According to r²SCAN, Y3In2N5 in R-3m has an atomic volume of 13.8 Å³ per atom. At the PET-OMAD-S (machine-learned potential) level, cesium strontium bromide in Pnma shows an atomic volume of 39.4 Å³ per atom. According to PBE+rVV10L, Zr2SiPb in Pmn21 has an atomic volume of 21.3 Å³ per atom. At the rigid-ion Morse (force field) level, SnGe2SiO8 in P2/m shows an atomic volume of 9.7 Å³ per atom. According to MS2, 2H-gallium arsenide has an atomic volume of 23.0 Å³ per atom. In experiments on GaAs (F-43m), the volume is 22.59 Å³/atom (diffraction). At the GGA-PBEsol level, BaSrO2 in R-3m (P2/m order) shows an atomic volume of 19.4 Å³ per atom. According to MACE-MPA-0 (machine-learned potential), Al2B3As5 in R3m has an atomic volume of 17.6 Å³ per atom. At the GGA-PBEsol level, TiSi2O6 in C222 shows an atomic volume of 15.9 Å³ per atom. According to DFT-LDA, HgSn2 in Fm-3m has an atomic volume of 27.4 Å³ per atom. According to MEAM (force field), alpha-Ti in P63/mmc (at 12 GPa) has an atomic volume of 16.1 Å³ per atom. In experiments on Ti (P63/mmc) at ambient pressure, the volume is 17.64 Å³/atom (diffraction). At the SevenNet-l3i5 (machine-learned potential) level, Ti5Al2C3 MAX phase shows an atomic volume of 13.3 Å³ per atom. According to rigid-ion Morse (force field), alpha-quartz GeO2 in P3221 has an atomic volume of 16.6 Å³ per atom. In the lab, it shows a volume of 13.54 Å³/atom (298 K, diffraction).